Simulation summary

monoclinic C10H8 [No. 14], at 1 GPa | r²SCAN+D3(BJ) | volume 8.5 Å^3/atom [observed: C10H8 (P21/c) at ambient pressure: volume = 9.51 Å³/atom (293 K, diffraction)]